Calculated properties

Ba2CuO2Cl in R-3m, (0001) in-plane biaxial strain of -2% by PBEsol -> lattice parameter a 4.148 Å, c-axis lattice parameter 28.70 Å, density 4.726 g/cm³, mean nearest-neighbor separation 2.279 Å, shortest bond length from Cl to its first coordination sphere 3.278 Å, longest Cl bond length in the first coordination shell 3.278 Å; vs experiment: unstrained Ba2CuO2Cl (R-3m): a = 4.264, c = 28.57 Å (diffraction)
ZrSiC2 in P3m1, (0001) in-plane biaxial strain of +1% by PBEsol -> lattice parameter a 3.347 Å, c-axis lattice parameter 10.97 Å, density 4.472 g/cm³, mean nearest-neighbor separation 1.982 Å, shortest bond length from Zr to its first coordination sphere 2.106 Å, longest Zr bond length in the first coordination shell 2.247 Å
alpha-MgCl2 in R-3m, at 2 GPa by PBE+D3(BJ) -> lattice parameter a 3.567 Å, c-axis lattice parameter 16.77 Å, density 2.566 g/cm³, mean nearest-neighbor separation 2.476 Å, shortest bond length from Cl to its first coordination sphere 2.476 Å, longest Cl bond length in the first coordination shell 2.476 Å; vs experiment: MgCl2 (R-3m) at ambient pressure: a = 3.595, c = 17.59 Å (diffraction), density 2.3 g/cm³ (298 K)
Te2GeO6 in P21/c, +3% [001] uniaxial strain by PBEsol -> lattice parameter a 5.256 Å, cell parameter along the b axis 6.715 Å, c-axis lattice parameter 9.182 Å, density 5.270 g/cm³, mean nearest-neighbor separation 1.901 Å, shortest bond length from Ge to its first coordination sphere 1.896 Å
Ca2TiCrO6 in P4/mmm by PBE -> lattice parameter a 3.829 Å, c-axis lattice parameter 7.689 Å, density 4.065 g/cm³, mean nearest-neighbor separation 2.063 Å
CdZnS2 in P3m1, +2% [0001] uniaxial strain by PBEsol -> lattice parameter a 3.908 Å, c-axis lattice parameter 19.95 Å, density 4.567 g/cm³, mean nearest-neighbor separation 2.392 Å, shortest bond length from Zn to its first coordination sphere 2.329 Å, longest Zn bond length in the first coordination shell 2.378 Å
In3MnNi2O9 in Cmcm by PBE+U -> lattice parameter a 10.11 Å, cell parameter along the b axis 5.925 Å, c-axis lattice parameter 12.02 Å
Mg2GaAl3O8 in C2/m, (100) in-plane biaxial strain of -1.6% by PBE -> lattice parameter a 10.05 Å, cell parameter along the b axis 5.665 Å, c-axis lattice parameter 5.749 Å, density 4.030 g/cm³, mean nearest-neighbor separation 1.858 Å, shortest bond length from Ga to its first coordination sphere 1.980 Å